DFT results

Calculations on cubic ScCo2 (Fd-3m) with r²SCAN yield a cell volume per atom of 14 Å³/atom. Measurements on it find a volume of 13.63 Å³/atom (diffraction). Calculations on rhombohedral BeSiO3 (R-3) with r²SCAN yield a cell volume per atom of 8 Å³/atom. Calculations on Sr2Ga6O9S2 (R32) with r2SCANh yield a cell volume per atom of 14 Å³/atom. Calculations on tetragonal Sr2CrF6 (P4/mbm) with r2SCAN+U yield a cell volume per atom of 17 Å³/atom. Calculations on orthorhombic Rh3Te8 (P2_12_12) with r²SCAN yield a cell volume per atom of 26 Å³/atom. With r²SCAN, we obtain for InVO3 (Pm-3m) a cell volume per atom of 11 Å³/atom. Calculations on orthorhombic RuAu3P3 (Pmn2_1) with r2SCAN+rVV10 yield a cell volume per atom of 16 Å³/atom. With r2SCAN+U, we obtain for CuZnFe4O8 (F-43m) a cell volume per atom of 11 Å³/atom. With r2SCAN+U, we obtain for MnO (Pa-3) a cell volume per atom of 12 Å³/atom. As measured, MnO (Fm-3m) has a volume of 10.98 Å³/atom (diffraction). Calculations on tetragonal Y2NbPd9 (P4/mmm) with r²SCAN yield a cell volume per atom of 16 Å³/atom. Calculations on Sn2VO3(BO3) (P-1) with r2SCAN+rVV10 yield a cell volume per atom of 12 Å³/atom. With r²SCAN, we obtain for tetragonal BaCrRuH6 (P4_3) a cell volume per atom of 11 Å³/atom. With r2SCAN+rVV10, we obtain for tetragonal Si2S5 (I4_1/acd) a cell volume per atom of 26 Å³/atom. Calculations on tetragonal Ga2RuO6 (P4_2/mnm) with r2SCAN+rVV10 yield a cell volume per atom of 10 Å³/atom. Calculations on monoclinic ZrNb2MoAs4 (Pm) with r²SCAN yield a cell volume per atom of 18 Å³/atom. With r²SCAN, we obtain for orthorhombic LaCmAu2 (Pbcm) a cell volume per atom of 26 Å³/atom. Calculations on Sc2CHF (P3m1) with r2SCAN+rVV10 yield a cell volume per atom of 11 Å³/atom. With r2SCAN+rVV10, we obtain for B6S (Pmna) a cell volume per atom of 9 Å³/atom. With r2SCAN+rVV10, we obtain for BiGeSe4 (P21/c) a cell volume per atom of 30 Å³/atom. Calculations on orthorhombic Ca2Cu5N3 (Amm2) with r²SCAN yield a cell volume per atom of 15 Å³/atom. Calculations on orthorhombic Mg3WN4 (Pmn2_1) with r²SCAN yield a cell volume per atom of 13 Å³/atom. Calculations on Sr15Ni5O24 (Pmmm) with r²SCAN yield a cell volume per atom of 14 Å³/atom. With r²SCAN, we obtain for rhombohedral Li8RhS6 (R-3) a cell volume per atom of 15 Å³/atom. Calculations on tetragonal ScTa2Mo2Co10Zn5 (I4/mmm) with r²SCAN yield a cell volume per atom of 13 Å³/atom. Calculations on monoclinic ordered Sc0.8In0.2N (C2/m) with r²SCAN yield a cell volume per atom of 12 Å³/atom. Calculations on trigonal TlTiTe2 (P-3m1) with r²SCAN yield a cell volume per atom of 29 Å³/atom. With r²SCAN, we obtain for trigonal In3N (P3m1) a cell volume per atom of 21 Å³/atom. Calculations on orthorhombic GeSe3 (Pmn2_1) with r2SCAN+rVV10 yield a cell volume per atom of 28 Å³/atom. With r2SCAN+U, we obtain for monoclinic V12Si5O24 (C2) a cell volume per atom of 10 Å³/atom. With r²SCAN, we obtain for rhombohedral Fe4PS7 (R3) a cell volume per atom of 13 Å³/atom. Calculations on Sc2ZrO5 (P-1) (no spin) with r²SCAN yield a cell volume per atom of 12 Å³/atom. With r2SCAN+U+rVV10, we obtain for monoclinic Sb2O2(C2O4) (C2/m) a cell volume per atom of 15 Å³/atom.